Simulation summary

Within PBEsol, ordered PbZr0.5Ti0.5O3 (space group Pmm2, orthorhombic) (ε_[100] = -1.5%, uniaxial) (remark: doubtful) is found to have a CBM effective mass of 1.03 m_e.
TlF (space group Pm-3m) was studied in PBEsol, where its cell volume per atom equals 18.3 A^3/atom. In experiments on TlF (Pma2), the volume is 21.63 Å³/atom (diffraction).
HfRuN (space group Pm, monoclinic) was studied in PBEsol, where its cell volume per atom equals 13.0 A^3/atom.
Ag5PS4I2 (space group Amm2, orthorhombic) (biaxial ε∥ = -1%, (001) plane) was studied in PBEsol, where its strain energy Es equals 0.751 meV per atom and its avg. in-plane stress (+ = tension) equals -0.513 GPa.
Hf2CoNiSi2 (space group R3m, rhombohedral) was studied in revTPSS, where its density of states within about 0.2 eV of the Fermi energy equals 1.052 states/eV per atom, its spin polarization near EF equals -34.32 % and its largest atomic spin magnetic moment equals 0.468 Bohr magnetons.
VSeS (space group P-6m2, hexagonal) was studied in HSE03, where its total magnetic moment per atom equals 0.33 μ_B/atom.
Nd3NiGaSe7 (space group P6_3, hexagonal) was studied in PBE, where its cell parameter a equals 10.25 Å and its c lattice constant equals 6.583 Å. When Nd3NiGaSe7 (P63) is measured, a = 10.212, c = 6.407 Å (powder XRD).
A sheet of NiClI was studied in rSCAN (remark: doubtful), where its IP equals 5.22 eV.
Al2NP (space group R3m, rhombohedral) was studied in PBE, where its cell parameter a equals 3.483 Å, its c lattice constant equals 17.48 Å, its volumetric mass density equals 2.684 g/cm3, its nearest-neighbor distance averaged over all atoms equals 2.042 Å, its shortest N–X distance (X in the first shell) equals 1.913 Å and its longest N–X distance (X = first-shell neighbor) equals 2.078 Å.
VNbS4 (space group Cmmm) was studied in PBEsol, where its volumetric mass density equals 4.129 g/cm3, its nearest-neighbor distance averaged over all atoms equals 2.331 Å, its cell parameter a equals 8.219 Å, its unit cell dimension b equals 8.281 Å, its c lattice constant equals 3.215 Å and its ⟨dNN⟩ (S site, 3-fold coordination) equals 2.369 Å.
Within LAK, a nanosheet of carbon (uniaxially strained in-plane by +2%, normal to a shortest lattice vector) is found to have a strain energy Es of 10.99 meV per atom and an in-plane uniaxial stress (+ tensile, − compressive) of 7.004 N/m.
ordered W0.5Mo0.5Se0.5Te1.5 (space group P3m1, trigonal) (biaxial ε∥ = -0.5%, (0001) plane) was studied in GW (G0W0 from PBEsol), where its computed band-gap energy equals 1.00 eV.
Within MACE-MPA-0 (machine-learned potential), Ag5InAsO6 (space group P312, trigonal) is found to have a heat of formation of -0.76 eV per atom.
Within TPSS, Au8S (space group Immm) is found to have a density of states within about 0.2 eV of the Fermi energy of 0.318 states/eV per atom.
MoSSe (space group P3m1, trigonal) (lattice fixed to that of HfSSe) was studied in LDA (remark: doubtful), where its density of states within about 0.2 eV of the Fermi energy equals 0.625 states/eV per atom.
Within PBEsol, ScInAl2O6 (space group R3, rhombohedral) (lattice fixed to that of ScGaAl2O6) is found to have a computed Eg (direct) of 3.752 eV.